With GFN1-xTB (tight binding), we obtain for AlAs3Ga3N (P3m1, #156) an atomic volume of 20.6 Å³ per atom.
Calculations on Ca2MgO3 (P-3m1, #164) with ωB97X yield an atomic volume of 12.5 Å³ per atom.
With LDA, we obtain for ordered Sb1.5As2.5Ga0.5Al0.5 (Cm, #8) an atomic volume of 22.3 Å³ per atom.
With HSE06, we obtain for Ge8Pb3Sn (Pmm2, #25) (P = 1.5 GPa) an atomic volume of 27.4 Å³ per atom.
With PBEsol, we obtain for AlGaN3Y (P63mc, #186) an atomic volume of 13.1 Å³ per atom.
In experiments on Ba2MnO3 (Cc), the volume is 17.88 Å³/atom (diffraction). With PET-OMat-S (machine-learned potential), we obtain for Ba2MnO3 (Immm, #71) an atomic volume of 18.1 Å³ per atom.
Calculations on IrRh3 (I4/mmm, #139) with optPBE-vdW yield an atomic volume of 14.3 Å³ per atom.
With PET-OMAD-S (machine-learned potential), we obtain for Al4P2AsSb (I-42m) an atomic volume of 23.0 Å³ per atom.
With HSE12s, we obtain for Y6InBiO2 (Fm-3m) an atomic volume of 21.8 Å³ per atom.
Calculations on CuAgZnGeS4 (I-4) with PET-OMAD-S (machine-learned potential) yield an atomic volume of 19.5 Å³ per atom.
Calculations on CMn3Zn (Pm-3m, #221) with r²SCAN yield an atomic volume of 12.5 Å³ per atom.
With LDA, we obtain for yttrium dialuminide (P6/mmm, #191) an atomic volume of 19.9 Å³ per atom.
With PBEsol, we obtain for BiLiMg (P63mc, #186) an atomic volume of 25.1 Å³ per atom.
With r2SCAN+D3(BJ), we obtain for ordered Sn0.75Ge0.25O2 (Cmmm, #65) an atomic volume of 11.3 Å³ per atom.
Calculations on FeIr2 (P-3m1, #164) with r²SCAN yield an atomic volume of 13.6 Å³ per atom.
With rVV10, we obtain for SnGeSeTe (Pmc21) an atomic volume of 29.7 Å³ per atom.